Calculated properties

* AlGa2ScN4 in Pmm2, No. 25, +3% uniaxial strain along [100]: HSE12s computed direct band gap 4.126 eV
* Cd2SnPbGe2P2As2 in P1: GGA-PBEsol formation energy 0.02 eV atom⁻¹
* MgBeSe2 in Cm: r²SCAN cell volume per atom 21.4 Å³/atom
* 3R delafossite CuYO2: GGA-PBEsol lowest optical phonon frequency at Γ (imaginary shown as negative) 121.3 cm⁻¹, Tr(κL)/3 at 300 K 17.89 W/(m·K), 300 K lattice thermal conductivity (LTC) transverse to the c axis 15.97 W/(m·K), lattice thermal conductivity κL along c at 300 K 21.73 W/(m·K), lattice thermal conductivity (κxx + κyy + κzz)/3 at 300 K with one isotope per element 18.17 W/(m·K)
* Al5As2P3 in R3m: PET-OMat-S (machine-learned potential) lowest optical phonon frequency at Γ (imaginary shown as negative) 57.64 cm⁻¹
* NbMoRhAl in P4mm: GGA-PBEsol formation energy -0.36 eV atom⁻¹
* TiPbO3 in P21/m, No. 11, +1.5% biaxial strain in the (100) plane: r2SCAN-L cell volume per atom 15.6 Å³/atom [measured: unstrained TiPbO3 (P4mm): volume 12.63 Å³/atom (diffraction)]
* Ag4HfY in Cmmm, No. 65: GGA-PBEsol (remark: without LO-TO splitting) top zone-centre optical mode 184 cm⁻¹
* Ca2STe in R-3m: PBEsol+SOC computed energy band gap 1.07 eV
* Hf2ZrS2Se4 in C2/m, No. 12: HSE (remark: doubtful) electron band mass 0.51 m₀
* Zn3HfMg2 in P4/mmm, No. 123: PET-MAD-S 1.6 (machine-learned potential) Hill shear modulus 37.44 GPa, aggregate Young's modulus Y (VRH) 95.17 GPa, single-crystal elastic constant C11 103.5 GPa, single-crystal elastic constant C12 57.67 GPa, single-crystal elastic constant C13 56.44 GPa, single-crystal elastic constant C33 80.78 GPa
* SnSrNaK in F-43m, No. 216: PET-MAD-S 1.6 (machine-learned potential) (remark: without LO-TO splitting) top zone-centre optical mode 146 cm⁻¹
* NiBaO2 in Cmcm, No. 63, +1.2% shear strain between [001] and [010]: HSE average distance from each atom to its closest neighbor 2.075 angstrom, shortest Ni–neighbor distance in the first coordination shell 1.874 angstrom, largest Ni–ligand distance in the first coordination shell 1.874 angstrom
* Cd2MgS2Te in Imm2: r²SCAN theoretical density 4.413 g/cm3, average distance from each atom to its closest neighbor 2.570 angstrom, cell length a 4.299 angstrom, b 4.311 angstrom, cell parameter along the c axis 17.91 angstrom, average distance from the Mg site to its 4 nearest neighbors 2.621 angstrom
* Li2AgPSe4 in I-42m: GGA-PBEsol average high-frequency dielectric constant 7.191, directionally averaged long-wavelength refractive index 2.682
* Pt3SnHfSe10 in P3m1, No. 156, at 1.5 GPa: r2SCAN+D3(BJ) electronic density of states near the Fermi level (within about 0.4 eV) 0.152 states/eV per atom
* SnSc3 in P63/mmc, No. 194: PET-OMat-S (machine-learned potential) (remark: without LO-TO splitting) top zone-centre optical mode 238 cm⁻¹
* Pd2Ta in I4/mmm, No. 139: r²SCAN lowest optical phonon frequency at Γ (imaginary shown as negative) 126.2 cm⁻¹
* Zn3CdMg2O6 in P3m1, No. 156, -1.6% biaxial strain in the (10-10) plane: GGA-PBEsol lowest optical phonon frequency at Γ (imaginary shown as negative) 64.30 cm⁻¹, average high-frequency dielectric constant 4.768, directionally averaged long-wavelength refractive index 2.184
* Ga3P2As in I-4m2: SCAN+rVV10 cell volume per atom 20.9 Å³/atom
* Li2RbF3 in I4/mmm, No. 139: GGA-PBEsol Hill shear modulus 17.31 GPa, aggregate Young's modulus Y (VRH) 46.43 GPa, single-crystal elastic constant C11 75.99 GPa, single-crystal elastic constant C12 73.62 GPa, single-crystal elastic constant C13 15.27 GPa
* CuSbSn in F-43m: r²SCAN bulk modulus B0 68 GPa
* WNb2TiN4 in P3m1, No. 156: rev-vdW-DF2 formation energy -1.24 eV atom⁻¹
* NiCoLaAs2 in I-4m2, No. 119, -2% uniaxial strain along [001]: optB86b-vdW cell volume per atom 17.0 Å³/atom